Task: estimate the PBEsol0+SOC result for Zn2SnGeN4 (space group I-4, no. 82).
Answer: computed direct band gap 2.631 eV

Task: estimate the PET-MAD-S 1.6 (machine-learned potential) result for YAlN2 (space group P2/m, no. 10) (remark: without LO-TO splitting).
Answer: ω_max(Γ) 767 cm⁻¹

Task: estimate the MACE-MPA-0+D3(BJ) (machine-learned potential) result for Ag2In2SeSTe2 (space group P1).
Answer: E_form -0.31 eV atom⁻¹

Task: estimate the GGA-PBEsol result for SrSn2 (space group I41/amd) (remark: without LO-TO splitting).
Answer: ω_max(Γ) 163 cm⁻¹

Q: What does MGGAC give for LaPtGe3 (space group I4mm, no. 107) (uniaxial strain ∥ [001]: +3%, transverse dimensions constant)?
A: The near-Fermi-level density of states (DOS, window half-width ≈ 0.2 eV) is 0.243 states/eV per atom.

Task: estimate the HSE06 hybrid DFT result for TiZn2Sb (space group P4/mmm).
Answer: volume per atom 17.2 Å³/atom

Q: What does PBEsol+U give for SrHfP2O8 (space group C2/m) (remark: doubtful)?
A: The hole eff. mass (directional harmonic avg.) is 4.742 m₀.

Q: What does rVV10 give for Zr2Sn2PtS10 (space group P-3m1, no. 164)?
A: The volume per atom is 22.5 Å³/atom.

Task: estimate the GGA-PBEsol result for scheelite-type bismuth arsenate.
Answer: volume per atom 12.6 Å³/atom
When BiAsO4 (I41/a) is measured, the volume is 12.58 Å³/atom (diffraction).

Q: What does r2SCAN+D3(BJ) give for Sn7GeAs8Se8 (space group P2) (at 3 GPa)?
A: The longest center-to-vertex distance in the As coordination polyhedron is 2.627 Å and the dilatation ΔV/V is -9.547 %.

Q: What does vdW-DF-C09 give for W2IrCu (space group Fmmm, no. 69)?
A: The near-Fermi-level density of states (DOS, window half-width ≈ 0.4 eV) is 0.910 states/eV per atom.

Q: What does GGA-PBEsol give for Bi2O2Se (bismuth oxyselenide) (space group I4/mmm, no. 139) (+1% uniaxial strain parallel to [001]) (remark: without LO-TO splitting)?
A: The ω_max(Γ) is 434 cm⁻¹.

Task: estimate the SCAN+rVV10 result for Sr2RuAlO6 (space group Fm-3m, no. 225) (remark: not the ground state).
Answer: E_form -2.74 eV atom⁻¹

Q: What does GW (G0W0@r2SCAN) give for NaLiCdO2 (space group C2/m, no. 12) ((001) plane strained biaxially by +1.5%)?
A: The computed direct band gap is 2.595 eV.

Task: estimate the HSE03 result for Ti4Ta4SiGe3 (space group Amm2) (+2.4% biaxial strain in the (100) plane, other dimensions held).
Answer: computed energy band gap 0.00 eV

Q: What does r2SCAN meta-GGA give for Tl2TaSI5 (space group I4mm, no. 107)?
A: The E_form is -0.80 eV atom⁻¹.